When Hf2SnS5Te in P3m1 (+3% (0001) biaxial strain) is calculated with r2SCAN+D3(BJ), the a is 3.794 Å, the c-axis lattice parameter is 17.89 Å, the crystal density is 5.688 g cm⁻³, the mean nearest-neighbour (NN) spacing is 2.610 Å, the minimum first-shell distance around S is 2.532 Å and the maximum first-shell bond length around sulfur is 2.609 Å.
We ran PBEsol on the Nb-Co compound NbCo in R-3m and found that its DOS near EF (about ±0.2 eV) is 1.387 states/eV per atom, its average band velocity magnitude at EF is 3.551 10⁵ m/s, its spin polarization P close to the Fermi level is -22.03 %, its maximum site-projected spin moment is 0.783 Bohr magnetons and its energy relative to the Pmma phase is 355.8 meV atom⁻¹.
We ran LDA on tetragonal silicon disulfide and found that its theoretical minimum direct band gap is 3.167 eV.
When Fe3Mn in P2/m is calculated with PBEsol, the crystal density is 8.494 g cm⁻³, the mean nearest-neighbour (NN) spacing is 2.400 Å, the a is 2.400 Å, the lattice constant b is 3.959 Å, the c-axis lattice parameter is 4.646 Å and the lattice parameter β (conventional cell) is 99.91 °.
We ran r2SCAN on the La-Mo-Al compound LaMoAl4 in Pmma and found that its formation enthalpy is -0.27 eV/atom.
When the cesium manganese iron oxide CsMnFeO6 in P-31m is calculated with PBEsol (remark: not the ground state), the theoretical energy gap is 0.00 eV.
When the Nb-Ir-Al compound NbIr3Al2 in P4/mmm is calculated with PET-MAD-S 1.6 (machine-learned potential), the cell volume per atom is 14.3 A^3/atom.
We ran DSH on CaSbO3 in C2/m and found that its theoretical energy gap is 2.64 eV.
When the aluminum gallium selenide AlGaSe3 in Pmm2 is calculated with PET-OMAD-S (machine-learned potential), the cell volume per atom is 24.5 A^3/atom.
We ran HSE06 on the Hf-Nb-Ir compound Hf3Nb3Ir2 in Pmm2 and found that its B0 is 195 GPa.
When RuFe2ZnC in P4/mmm (at 5 GPa) is calculated with PBEsol+DMFT, the maximum long-time d-shell magnetic moment in the paramagnetic phase is 1.309 Bohr magnetons, the maximum short-time (τ = 0) d-shell moment is 2.046 Bohr magnetons and the quasiparticle mass renormalisation is 3.465.
We ran r2SCAN on the Ti-Co-Ni compound TiCo4Ni in F-43m (remark: doubtful) and found that its DOS near EF (about ±0.2 eV) is 1.117 states/eV per atom, its spin polarization P close to the Fermi level is -63.24 %, its G_Hill is 77.20 GPa, its Young's modulus E in the Hill approximation is 204.3 GPa, its elastic stiffness constant C11 is 278.7 GPa and its elastic stiffness constant C12 is 149.7 GPa.
We ran N12 on the magnesium iridium oxide MgIr2O6 in Cmmm and found that its formation enthalpy is -1.13 eV/atom.
We ran r2SCAN on the Mn-Fe-Pt-Ni compound MnFe4Pt2Ni in P2/m (atomic ordering with P2/m symmetry) and found that its cell volume per atom is 13.2 A^3/atom.
We ran r2SCAN+D3(BJ) on ordered InSe0.5S0.5 in R3m and found that its lowest zone-center optical phonon frequency (negative if imaginary) is 44.32 cm⁻¹.
We ran optB88-vdW on NbMoWPt2Si6 in P1 (0% unlike-species pairs, P1 ordering) (remark: doubtful: it includes the strain energy of another functional's geometry) and found that its formation enthalpy is -0.15 eV/atom.
When stannite-type Cu2HgSnS4 (uniaxially strained by -3% along [100]) is calculated with PET-OMAD-S (machine-learned potential), the ΔE vs. the undeformed cell is 1.914 meV atom⁻¹ and the axial stress under uniaxial loading (tensile positive) is -0.955 GPa.
We ran r2SCAN on Ga5Al2As5Sb2 in R3m (uniaxially strained by +4.5% along [0001]) and found that its ΔE vs. the undeformed cell is 18.51 meV atom⁻¹ and its axial stress under uniaxial loading (tensile positive) is 5.356 GPa.
When inverse spinel nickel gallate in Imma is calculated with MACE-MPA-0 (machine-learned potential), the cell volume per atom is 10.5 A^3/atom.
We ran r2SCAN on the nickel thallium selenide Ni3Tl2Se2 in R-3m and found that its crystal density is 9.567 g cm⁻³, its mean nearest-neighbour (NN) spacing is 2.437 Å, its a is 5.524 Å, its c-axis lattice parameter is 14.64 Å and its Tl-site bond distance averaged over the first neighbor shell is 2.989 Å.
When MnPd2 in C2/m is calculated with PBEsol, the cell volume per atom is 14.2 A^3/atom.
We ran LDA on the Ba-In-Cd compound Ba2In6Cd in P-3m1 (remark: doubtful: it includes the strain energy of another functional's geometry) and found that its formation enthalpy is -0.41 eV/atom.
When Li2CaAsP in Fmm2 (atomic ordering with Fmm2 symmetry) is calculated with PBEsol (remark: doubtful: it relaxed to a cell whose proportions differ from the given one's by over 8%), the DOS near EF (about ±0.4 eV) is 0.196 states/eV per atom and the energy difference ΔE with respect to the I4mm ordered configuration is -0.850 meV atom⁻¹.
When the titanium tin platinum selenide TiSn2Pt2Se10 in C2/m is calculated with OFR2 (remark: doubtful: it includes the strain energy of another functional's geometry), the formation enthalpy is -0.57 eV/atom.
We ran PBEsol+DMFT on yttrium orthoferrite (YFeO3) in P4mm (remark: not the ground state) and found that its maximum long-time d-shell magnetic moment in the paramagnetic phase is 4.657 Bohr magnetons and its maximum short-time (τ = 0) d-shell moment is 4.688 Bohr magnetons.
When Sb4Se3 in R-3m (+3% biaxial strain in the (0001) plane) is calculated with PBEsol+D3(BJ), the theoretical energy gap is 0.00 eV.
When AuPSe2 in Pm is calculated with r2SCAN+D3(BJ), the Se-site bond distance averaged over the first neighbor shell is 2.267 Å.
We ran AK13 on the yttrium scandium oxide Y3ScO6 in R3 ([0001] axis strained by +1.6%, remaining dimensions unchanged) (remark: doubtful) and found that its electron band mass is 2.18 m_0.
When the thallium iron molybdenum oxide TlFeMo2O8 in P-3m1 is calculated with r2SCAN, the maximum site-projected spin moment is 4.180 Bohr magnetons.
We ran PET-OMAD-S (machine-learned potential) on MgHg4SeTe4 in Imm2 and found that its B0 is 41 GPa.
When orthorhombic ZnGeN2 in Pna21 (+1% uniaxial strain along [001]) is calculated with PBEsol, the theoretical energy gap is 1.76 eV. Measurements on unstrained ZnGeN2 (Pna21) find a band gap of 3.2 eV (powder, diffuse reflectance at room temperature).
When the hafnium niobium palladium silicide HfNb2Pd15Si3 in Cmmm (uniaxially strained by +1.6% along [010]) is calculated with r2SCAN+SOC, the DOS near EF (about ±0.4 eV) is 0.598 states/eV per atom.